Simulation summary

neptunium monotelluride (NpTe) in #221; PBEsol+D3(BJ); net magnetic moment: 2.32 μB per atom
CaCo3CuB in #191, (0001)-plane biaxial strain: -1.5%; GGA-PBEsol; net magnetic moment: 0.39 μB per atom
CdI2-type ferrous bromide, spin spiral, turn angle 120°; r2SCAN+rVV10; net magnetic moment: 0.00 μB per atom [experiment: FeBr2 (P-3m1): saturation moment per atom = 1.416 μB (in a saturating field, 4.2 K, magnetization above the metamagnetic transition at 3.15 T)]
CrMn2Pt in #225, constrained to the CrMn2Co lattice; vdW-DF-C09 (remark: doubtful); net magnetic moment: 1.30 μB per atom
Na2MnSnSe4 in #82, -2.4% strain applied along the [001] axis; r²SCAN; net magnetic moment: 0.00 μB per atom
Mn2CoPtNi2 in #99; r²SCAN; net magnetic moment: 1.89 μB per atom
VSb3S8 in #166; r2SCAN+rVV10; net magnetic moment: 0.16 μB per atom
Ag2CoSiTe4 in I-42m, +1.6% biaxial strain in the (001) plane; mBEEF; net magnetic moment: 0.37 μB per atom
CrPt3 in #194; v2-sregTM; net magnetic moment: 0.63 μB per atom [experiment: CrPt3 (Cu3Au type, Pm-3m): saturation moment per atom = 0.545 μB (0 K, ordered state)]
MnRuBr6 in C2/m, -2.4% biaxial strain in the (010) plane; HSE; net magnetic moment: 0.87 μB per atom
RhCoNi2Pt2 in #8; r²SCAN; net magnetic moment: 0.94 μB per atom
Ni2Pd4Co3In3 in #156; GGA-PBEsol; net magnetic moment: 0.41 μB per atom
CuC4N6 in P42/mnm, on the lattice of MnC4N6; GGA-PBEsol; net magnetic moment: 0.09 μB per atom
MgNi6Ga in #123, constrained to the MgPt6Ga lattice; TASK; net magnetic moment: 0.31 μB per atom
MgTi2O4 in #227; DFT-LDA; net magnetic moment: 0.00 μB per atom
NbRu2Fe in #123; HSE; net magnetic moment: 1.16 μB per atom
Fe3N8 in #166, moments aligned ↑↑↓; WC; net magnetic moment: 0.10 μB per atom
TmCuGe in #186, +2.4% strain applied along the [11-20] axis; GGA-PBEsol; net magnetic moment: 0.51 μB per atom
copper metasilicate (CuSiO3) in #51, (001) in-plane biaxial strain of -2.4%, no out-of-plane cell relaxation; PBEsol+D3(BJ) (remark: not the ground state); net magnetic moment: 0.20 μB per atom
U2NiZnSn2 in #187; r²SCAN; net magnetic moment: 1.04 μB per atom
YbFe2Ge2 in #139, AFM stacking of FM (110) layers; r2SCAN+rVV10; net magnetic moment: 0.00 μB per atom
Fe2PtPd3Ir2 in Pmmm; mTASK; net magnetic moment: 1.19 μB per atom
Mn2ZnGa in I4/mmm; HSE; net magnetic moment: 0.00 μB per atom
VAu4 in #12, (001) in-plane biaxial strain of -2.4%, no out-of-plane cell relaxation; r²SCAN; net magnetic moment: 0.00 μB per atom [experiment: unstrained VAu4 (phase not stated): saturation moment per atom = 0.166 μB (4.2 K, at 44 kOe, ordered by annealing under compression)]